First-principles data

We ran r2SCAN meta-GGA on a neutral vacant Zn site in Pt2NiZn [P4/mmm] (32-atom cell) and found that its density of states within about 0.4 eV of the Fermi level is 0.690 states/eV per atom, its spin polarisation near the Fermi level is -37.08 %, its net spin moment of the cell is 9.652 μB and its largest spin moment on one atom is 0.917 μB.
When the (001) surface plane of SrMg2Pt [Cmcm] (8.1 Å film) is calculated with HSE06 hybrid DFT, the density of states within about 0.2 eV of the Fermi level is 0.492 states/eV per atom.
We ran optB88-vdW on a neutral vacant Ga site (4-fold site) in La2Ir4CuGa3 [P-4m2] (30-atom cell, from the pure elements) (remark: doubtful: it includes the strain energy of another functional's geometry) and found that its formation energy is 2.5 eV.
When the (101) surface of BaCo2N2 [I4/mcm] (5.0 Å film) is calculated with PET-OMat-S (machine-learned potential), the surface energy is 0.8 J/m².
We ran r2SCAN meta-GGA on Pd replacing Ni in Mg2NiO4 [Imma] (1 in 8) and found that its substitution energy is 0.9 eV.
When a film with its surfaces parallel to the (001) planes of PdAu2Cu2Zn2 (about 12 Å thick (on the ordered crystal's own axes), with In for the outermost Au) is calculated with DFT (PBEsol), the mean distance to the nearest neighbour is 2.629 Å, the height between the outermost atoms is 11.87 Å and the distance from a replaced site to the nearest atom of the rest of the film is 2.757 Å.
When YTa15Se8 [I4mm] is calculated with rev-vdW-DF2, the density of states within about 0.4 eV of the Fermi level is 0.572 states/eV per atom.
When CoCuAl2 [Cmme] is calculated with HSE06 hybrid DFT, the density of states within about 0.4 eV of the Fermi level is 0.104 states/eV per atom.
When C substituting for N (3-fold site) in Hf3N2O3 [Cmc21] (1 in 8) is calculated with r²SCAN+D3(BJ) (remark: doubtful: it includes the strain energy of another functional's geometry), the substitution energy is 4.7 eV.
We ran MS-B86bl on a neutral Te vacancy (site 4 of 4) in Zr3SnTe8 [P63mc] (24-atom cell, from the pure elements) (remark: doubtful: it includes the strain energy of another functional's geometry) and found that its formation energy is 1.3 eV.
We ran HSE06+SOC on Lu replacing Ba in NiAs-type barium oxide [P63/mmc] (1 in 18) (remark: doubtful) and found that its net spin moment of the cell is 0.999 μB.
We ran optB86b-vdW on Ti2Nb4Ni9 [Cm] and found that its density of states within about 0.4 eV of the Fermi level is 0.989 states/eV per atom.
When the (001) surface plane of ScNbGe [I4/mmm] (22.2 Å film) is calculated with r2SCAN meta-GGA, the mean distance to the nearest neighbour is 2.788 Å, the distance between the film's outermost nuclei is 19.93 Å and the shortest distance between two atoms is 2.754 Å.
When the (001) surface of TiPdSi [Pnma] (14.7 Å film) is calculated with MACE-MPA-0 (machine-learned potential), the surface energy is 2.1 J/m².
When CsNa2Bi [P-3m1] is calculated with r2SCAN meta-GGA, the lattice constant a is 5.610 Å and the lattice constant c is 11.57 Å.
When a neutral vacant Ag site (site 3 of 3) in Ag6Cu [R-3m] (28-atom cell, Ag-rich) is calculated with DFT (PBEsol), the formation energy is 0.9 eV.
When the (010) surface plane of HfTiSi [Pnma] (7.3 Å film) is calculated with r2SCAN meta-GGA, the mean distance to the nearest neighbour is 2.617 Å, the distance between the film's outermost nuclei is 5.601 Å and the shortest distance between two atoms is 2.573 Å.
When AgBiW2O8 [C2/m] is calculated with r2SCAN meta-GGA, the lattice constant a is 10.18 Å, the lattice constant b is 11.06 Å and the lattice constant c is 7.270 Å.
We ran r2SCAN meta-GGA on the (10-11) surface plane of Co4Pd [P-3m1] (8.8 Å film) and found that its surface energy is 2.1 J/m².
We ran DFT (PBEsol) on the (10-11) surface of TaNb6Co6 [R-3m] (8.4 Å film) and found that its surface energy is 3.1 J/m².
We ran DFT (PBEsol) on As substituting for Ge in SrRu2Ge2 [I4/mmm] (1 in 10) and found that its density of states within about 0.4 eV of the Fermi level is 0.519 states/eV per atom.
We ran r²SCAN+D3(BJ) on ordered SnZr0.5Ti0.5S2Se2 [P-1] and found that its density of states within about 0.4 eV of the Fermi level is 0.172 states/eV per atom and its energy of mixing from SnZrS2Se2 and SnTiS2Se2 in the C2/m structure is 4.444 meV/atom.
We ran MACE-MPA-0+D3(BJ) (machine-learned potential) on copper(I) dicyanamide [Cmcm] and found that its bulk modulus is 33 GPa.
We ran r2SCAN meta-GGA on a neutral Cu antisite on the Ru site in Ru2NiCu [P4/mmm] (36-atom cell) and found that its mean outward shift of the defect site's first shell of neighbours is 0.008 Å and its largest shift of a host atom is 0.063 Å.
We ran DFT (PBEsol) on Ag substituting for Pd in Hf2PdCu2 [P4/mbm] (1 in 6) and found that its density of states within about 0.4 eV of the Fermi level is 0.780 states/eV per atom.
When the (001) surface of MgV4S8 [F-43m] (14.6 Å film) is calculated with DFT-LDA (remark: doubtful: it includes the strain energy of another functional's geometry), the surface energy is 0.5 J/m².
When ZrRu2Si2 [I4/mmm] is calculated with HISS, the density of states within about 0.4 eV of the Fermi level is 0.236 states/eV per atom, the shear modulus (Hill average) is 108.5 GPa, the Young's modulus (Hill average) is 279.9 GPa, the elastic constant C11 is 369.5 GPa, the elastic constant C12 is 160.4 GPa and the elastic constant C13 is 142.0 GPa.
We ran SOGGA on the (110) surface plane of VCr3 [Cmcm] (9.3 Å film) and found that its density of states within about 0.2 eV of the Fermi level is 0.840 states/eV per atom.
When the (101) surface of YSc4Pd5 [P4/mmm] (6.5 Å film) is calculated with HSE06 hybrid DFT, the work function is 3.7 eV.
When the (110) surface plane of TiHfCN [P4/mmm] (6.6 Å film) is calculated with BLYP, the density of states within about 0.2 eV of the Fermi level is 0.316 states/eV per atom.
We ran HSE06 hybrid DFT on Ti replacing Sr in strontium orthostannate [Cmce] (1 in 8) and found that its computed widest gap near the Fermi level is 2.908 eV and its computed gap between filled and empty levels is 2.908 eV. Experimentally, undoped Sr2SnO4 (Cmce) has an optical gap of 4.6 eV (roughly, at an unstated temperature, by optical absorption).
When ordered GeMgSeS0.5Te0.5 [Cm] is calculated with DFT (PBEsol), the hole mass (harmonic mean over directions) is 0.225 m_e, the median energy of the optical transitions is 2.572 eV and the energy of mixing from Ge2Mg2S3Te and Ge2Mg2Se3Te in the Cm structure is 7.895 meV/atom.